- beryllium in P6$_{3}$/mmc: PBE electronic DOS in a window of about ±0.2 eV centered on the Fermi energy 0.057 states/eV per atom
- CaH$_{12}$O$_{6}$Br$_{2}$ in P321, -1% uniaxial strain parallel to [0001]: PBEsol lattice constant a 8.017 Å, c-axis lattice parameter 3.882 Å, ρ$_{calc}$ 2.367 g cm⁻³, ⟨d$_{NN}$⟩ 1.183 Å, minimum first-shell distance around Ca 2.430 Å, longest Ca bond length in the first coordination shell 2.550 Å [experiment: unstrained CaH12O6Br2 (P321): density = 2.29 g/cm³ (298 K); unstrained CaH12O6Br2 (P321): a = 8.164, c = 4.016 Å (diffraction)]